Formula; Space group; Method; Density of states within about 0.2 eV of the Fermi level [states/eV per atom]; Shear modulus (Hill average) [GPa]; Young's modulus (Hill average) [GPa]; Poisson's ratio (Hill average); Longitudinal speed of sound in a polycrystal [km/s]; Transverse speed of sound in a polycrystal [km/s]; measured
HfTi4N5; Immm; DFT-PBEsol; 0.396; 189.2; 466.6; 0.233; 8.527; 5.030; Ti0.8Hf0.2N (alloy, Fm-3m): Young's modulus 447 GPa (film, Berkovich nanoindentation)